manganese chromium oxide Mn3CrO6 in C2/m, #12; r2SCAN+U; enthalpy of formation: -2.02 eV per atom
CsGeIO6 in P312; DFT-HSE06; calculated lowest direct bandgap: 4.77 eV
yttrium copper germanide YCuGe in P63/mmc, #194, non-spin-polarized; DFT-r2SCAN; shear modulus μ: 60 GPa; Young's modulus: 149 GPa
Tl7Fe2O2Cl8 in I4/mmm, #139; DFT-r2SCAN; density: 6.46 g/cm^3; atomization energy per atom: 3.34 eV per atom; density of states at the Fermi level: 0.079 per eV per atom
radium vanadium oxide Ra11VO13 in P4/mmm, #123; r2SCAN+U; enthalpy of formation: -2.65 eV per atom
Li2RuSbO6 in R-3; DFT-r2SCAN; atomic volume: 10.9 Å3/atom
thulium scandium fluoride TmScF6 in P-6, #174; DFT-r2SCAN (remark: 4f moments left out); magnetization M: 0.00 Bohr magnetons per atom
sodium yttrium copper selenide Na2YCuSe3 in P63/mmc, #194; DFT-HSE06; enthalpy of formation: -1.43 eV per atom
lanthanum thorium iron antimonide La2ThFeSb6 in C2, #5; DFT-r2SCAN; enthalpy of formation: -0.86 eV per atom
lutetium cobalt boride LuCo3B2 in P6/mmm, #191; DFT-r2SCAN; shear modulus μ: 145 GPa; Young's modulus: 357 GPa
WBe4C3 in P63/mmc; DFT-r2SCAN; magnetization M: 0.00 Bohr magnetons per atom
yttrium iron germanide YFe4Ge2 in Pnnm, #58; DFT-r2SCAN; magnetization M: 1.40 Bohr magnetons per atom
intermetallic U3Ni3Bi4 in I-43d, #220; DFT-r2SCAN; density: 12.82 g/cm^3; energy relative to the most stable decomposition products: -41 meV/atom; atomization energy per atom: 4.30 eV per atom
CrS (chromous sulfide) in C2/c, #15; DFT-r2SCAN; maximum atomic magnetic moment μ_max: 3.31 Bohr magnetons; magnetization: 0.00 T; ferromagnetic stabilization energy relative to the lowest competing magnetic order: -104 meV per magnetic atom; vs observed: ordered moment = 3.4 μB (monoclinic, for Cr, neutron diffraction)
Nb2Ir2GaSb in I-42d; DFT-HSE06; calculated lowest direct bandgap: 0.97 eV
CaWO4 (calcium wolframate) in P2/c, #13; r2SCAN+U; atomic volume: 12.8 Å3/atom; vs observed: CaWO4 (I41/a): volume = 13.03 Å³/atom (diffraction)